Simulation summary

r2SCAN meta-GGA run on FeIrNb6 (Pm-3) finished: compression modulus = 204 GPa
r²SCAN+rVV10 run on FH (Cmcm) finished: compression modulus = 19 GPa
r2SCAN meta-GGA run on PtSiSm (I41md) finished: compression modulus = 128 GPa
r2SCAN meta-GGA run on Nb5Sb2Ti (P-4m2) finished: compression modulus = 171 GPa
r2SCAN meta-GGA run on LiO4SiY (P21/c) finished: compression modulus = 120 GPa
r²SCAN+rVV10 run on TiF4 (C2/c) finished: compression modulus = 20 GPa
r2SCAN meta-GGA run on Ni8RhS8 (Fm-3m) finished: compression modulus = 125 GPa
r2SCAN meta-GGA run on Mn3NiPt4 (Cmmm) finished: compression modulus = 189 GPa
r2SCAN meta-GGA run on B5H2InO10 (C2) finished: compression modulus = 197 GPa
r2SCAN meta-GGA run on DyZnTl (P63/mmc) finished: compression modulus = 72 GPa
r2SCAN meta-GGA run on Nb2Rh4Zn3 (C2/m) finished: compression modulus = 203 GPa
r2SCAN meta-GGA run on monoclinic C2Ca-III finished: compression modulus = 59 GPa; vs observed: C2Ca (C2Ca-I, tetragonal, I4/mmm): bulk modulus = 62 GPa (powder, in situ high-pressure XRD)
r2SCAN meta-GGA run on BaO6SbTa (P-31c) finished: compression modulus = 94 GPa
r2SCAN meta-GGA run on Cu3Hf5 (P4/mmm) finished: compression modulus = 126 GPa
r2SCAN meta-GGA run on Ge2Ti3 (P4/mbm) finished: compression modulus = 139 GPa
r2SCAN meta-GGA run on Ge2Mo3V3 (R32) finished: compression modulus = 229 GPa
r2SCAN meta-GGA run on BaCu2Mg (P63/mmc) finished: compression modulus = 39 GPa
r2SCAN meta-GGA run on CoPd3Y4 (Pmm2) finished: compression modulus = 81 GPa
r2SCAN meta-GGA run on CaLaMg2Ni (P4/mmm) finished: compression modulus = 40 GPa
r2SCAN meta-GGA run on KS5Ta (P21/c) finished: compression modulus = 20 GPa
r2SCAN meta-GGA run on MgNi3Sn4Sr2 (P-4m2) finished: compression modulus = 70 GPa
r2SCAN meta-GGA run on In8PtY2 (P4/mmm) finished: compression modulus = 70 GPa
r2SCAN meta-GGA run on La4GeSi3 (Cm) finished: compression modulus = 65 GPa
r2SCAN meta-GGA run on Ni12Si7Y2 (P-6) finished: compression modulus = 178 GPa